Calculated properties

Formula; Space group; System; Functional; Remark; Result; expt.
CsCl-type YCu; -; -; PET-MAD-S 1.6 (machine-learned potential); -; atomic volume 21 Å³/atom; -
PtFeCoNi5; Immm; -; PET-OMat-S (machine-learned potential); -; atomic volume 12 Å³/atom; -
tetragonal cadmium indate; I4₁/amd; substitutional aluminum on the indium site (Al_In), 1 in 8; PBE0@PBE; -; "calculated largest E_g near the Fermi energy 3.075 eV; calculated E_LUMO − E_HOMO 3.075 eV"; -
GdN; Fm-3m; -; DFT (PBE); -; atomic volume 15 Å³/atom; volume 15.62 Å³/atom (diffraction)
monoclinic CdZn₂SSe₂(010); Cm; 8.1 Å film; DFT-LDA; -; calculated E_g (direct) 1.616 eV; -
chalcopyrite magnesium silicon nitride(110); -; 9.8 Å film; SCAN; -; electron affinity (EA) 2.5 eV; -
Sb₄S₃Te₃; -; substitutional iodine on the tellurium site (I_Te) (site 1 of 3) in a sheet, 1 in 6; RPBE; doubtful; workfunction 4.7 eV; -
monoclinic Ti₄CN₃(010); C2/m; 6.0 Å film; DFT (r2SCAN); doubtful: it includes the strain energy of another functional's geometry; surface energy 3.2 J/m²; -
monoclinic HfTi₃O₈; P2/m; substitutional tantalum on the titanium site (Ta_Ti) (site 1 of 2), 1 in 6; DFT (PBEsol); -; "length of lattice vector a 4.676 Å; unit-cell parameter b 3.035 Å; unit-cell parameter c 9.345 Å; average distance from the dopant site to its 6 nearest neighbors 1.990 Å; volume change per atom 1.955 %"; -
orthorhombic TiGeSi(010); Fdd2; 8.5 Å film; DFT-LDA; -; N(E) within ~0.2 eV of E_F 0.848 states/eV per atom; -
orthorhombic Ti₂VW₃N₆; Imm2; -; DFT (PBEsol); doubtful; N(E) within ~0.4 eV of E_F 0.214 states/eV per atom; -
monoclinic Hf₂ZrSe₆; C2/m; 2D sheet, 1 layer; PBE+D3(BJ); -; electron affinity (EA) 5.0 eV; -
rhombohedral zinc oxide; R3m; substitutional indium on the zinc site (In_Zn) (site 4 of 5), 20% In; DFT (PBEsol); -; "length of lattice vector a 3.280 Å; unit-cell parameter c 40.73 Å; average distance from the dopant site to its 4 nearest neighbors 2.168 Å; volume change per atom 7.487 %"; -
monoclinic PtPdSe₃S; P2₁; neutral interstitial sulfur (Sᵢ), 24-atom cell; HSE06@PBE; -; "calculated largest E_g near the Fermi energy 0.965 eV; calculated E_LUMO − E_HOMO 0.965 eV"; -
ZrCrRu2; P4/mmm; (110) surface, 8.9 Å film; RPBE; doubtful: it includes the strain energy of another functional's geometry; surface energy 1.9 J/m²; -
tetragonal ScInN₂(110); P4/mmm; 9.1 Å film; PET-MAD-S 1.6 (machine-learned potential); -; surface energy 1.1 J/m²; -